Computed values

AgPdCuBi (P3m1, no. 156) / GGA-PBEsol / density 10.99 g/cm³ / mean distance to the nearest neighbour 2.695 Å / lattice constant a 3.238 Å / lattice constant c 8.104 Å / mean distance from the Pd site to its 12 nearest neighbours 3.014 Å
Co$_{4}$Cu (Cm, no. 8), -1% uniaxial strain along [100] / SevenNet-0 (machine-learned potential) / volume 11.1 Å³/atom
WMoS3Se (P3m1) / GGA-PBE / calculated band gap 0.74 eV
HfIr3 (Pm-3m) / GGA-PBEsol / volume 15.1 Å³/atom; vs experiment: volume = 15.13 Å³/atom (diffraction)
HfTiNb2Si4 (Pm) / LDA / density of states within about 0.2 eV of the Fermi level 0.500 states/eV per atom
Al$_{3}$PAsSb (P3m1, no. 156) / GGA-PBE / volume 24.7 Å³/atom
In$_{3}$GaAs$_{4}$ (Amm2, no. 38) / GGA-PBEsol (remark: doubtful) / elastic Debye temperature 247.5 K
SnPtS4 (P2/m), on the lattice of TiPtS4 / r2SCAN+D3(BJ) / hole mass (harmonic mean over directions) 0.725 m_e
LiInO$_{2}$ (Pna2$_{1}$, no. 33), at 4 GPa / GGA-PBE / density 5.069 g/cm³ / mean distance to the nearest neighbour 1.972 Å / shortest distance from In to another atom 2.051 Å
Cs$_{3}$BrI$_{2}$ (I4/mmm, no. 139) / GW (G0W0 from PBE) / calculated smallest direct gap 6.173 eV
ZrTi$_{3}$O$_{8}$ (C222, no. 21), +2.4% biaxial strain in the (100) plane, other dimensions held / GFN1-xTB (tight binding) / energy relative to the unstrained cell 10.37 meV/atom / mean in-plane stress, positive in tension 6.052 GPa
cubic SrTiO3 (Pm-3m), +2.4% uniaxial strain along [111], other dimensions held / LDA / lowest optical phonon at the zone centre (negative if imaginary) -103.1 cm⁻¹ / mean electronic relative permittivity 6.440; vs experiment: unstrained SrTiO3 (cubic perovskite, Pm-3m): electronic permittivity = 5.1 (single crystal, ellipsometry)
YFeO$_{3}$ (R-3, no. 148) / r²SCAN / largest spin moment on one atom 3.985 μB
B20 CoSi (P2$_{1}$3, no. 198) / GGA-PBE / volume 10.9 Å³/atom
HfSiO$_{4}$ (P2, no. 3) / r²SCAN (remark: doubtful) / hole mass (harmonic mean over directions) 2.281 m_e
CuMnF$_{4}$ (Cmmm, no. 65) / PBE+U / volume 12.6 Å³/atom